1. O3-LiCoO2, -0.5% equibiaxial strain in (11-20): BLYP volume 8 Å3/atom [experiment: unstrained LiCoO2 (R-3m): volume 8.06 Å³/atom (diffraction)]
2. beta-NbNO, -1.5% equibiaxial strain in (001): MACE-MPA-0 (machine-learned potential) volume 11 Å3/atom [experiment: unstrained NbNO (P21/c): volume 10.65 Å³/atom (diffraction)]
3. LaScO3 [P3m1, no. 156], at p = 4 GPa: MACE-MPA-0 (machine-learned potential) volume 14 Å3/atom [experiment: LaScO3 (Pnma) at ambient pressure: volume 13.31 Å³/atom (diffraction)]
4. 18R-ZnS [R3m, no. 160]: LDA volume 19 Å3/atom [experiment: ZnS (8-layer polytype, P63mc): volume 19.71 Å³/atom (diffraction)]
5. Pb2ZrTiO6 [Pmm2], -1% biaxial strain in the (010) plane: LDA volume 13 Å3/atom
6. K3TaO8 [I-42m, no. 121], -0.8% equibiaxial strain in (001): GGA-PBEsol volume 15 Å3/atom
7. Ti2AlC4 [Fd-3m, no. 227], at p = 9 GPa: GGA-PBEsol volume 11 Å3/atom
8. Pb4GeSe3Te2 [Cm, no. 8]: GGA-PBE volume 31 Å3/atom
9. alpha-quartz SiO2 [P3121]: PBE+D3(BJ) volume 13 Å3/atom [experiment: volume 12.56 Å³/atom (diffraction)]
10. pyrite FeS2 [Pa-3]: AM05 volume 13 Å3/atom [experiment: volume 13.24 Å³/atom (diffraction)]
11. β-GaSe: CHGNet 0.3.0+D3(BJ) (machine-learned potential) volume 24 Å3/atom [experiment: volume 24.24 Å³/atom (diffraction)]
12. Ti4Ta3VC8 [C2/m, no. 12], uniaxial [001] strain of +2.4%: r²SCAN volume 11 Å3/atom